Computed values

Pb3ErRhO6 (R-3c) by DFT-r2SCAN (remark: 4f moments left out) => net magnetization 0.00 μ_B/atom
α-uranium oxytetrafluoride by r2SCAN+rVV10 => net magnetization 0.00 μ_B/atom
L12 Fe3Ga by DFT-r2SCAN => net magnetization 1.82 μ_B/atom
Ca2(PO4)Cl (Pbcm) by DFT-r2SCAN => net magnetization 0.00 μ_B/atom
BaCdOSe (P63mc) by r2SCAN+rVV10 => net magnetization 0.00 μ_B/atom
TbRh2Si2 (I4/mmm) by DFT-r2SCAN (remark: 4f moments left out) => net magnetization 0.00 μ_B/atom [experiment: saturation moment per atom = 1.81 μB (single crystal, in a saturating field, 4.2 K, extraction magnetometry)]
Ge2ON2 (Cmc21) by DFT-HSE06 => net magnetization 0.00 μ_B/atom
TeOBr2 (P21/m) by r2SCAN+rVV10 => net magnetization 0.00 μ_B/atom
YPd3S4 (Pm-3n) by r2SCAN+rVV10 => net magnetization 0.00 μ_B/atom
thallium(III) phosphate (Cmcm) by r2SCAN+rVV10 => net magnetization 0.00 μ_B/atom
Cs2LiTbCl6 (Fm-3m) by r2SCAN+rVV10 (remark: 4f moments left out) => net magnetization 0.00 μ_B/atom
Pb3(AsO4)2 (C2) by DFT-r2SCAN => net magnetization 0.00 μ_B/atom
NdZn2 (Imma) by DFT-r2SCAN (remark: 4f moments left out) => net magnetization 0.00 μ_B/atom [experiment: saturation moment per atom = 0.607 μB (KHg2 type)]
WOs2 (Cmcm) by DFT-r2SCAN => net magnetization 0.00 μ_B/atom
UMoO6 (P21/m) by r2SCAN+rVV10 => net magnetization 0.00 μ_B/atom
CsRhPb4 (I4/mcm) by DFT-PBE => net magnetization 0.00 μ_B/atom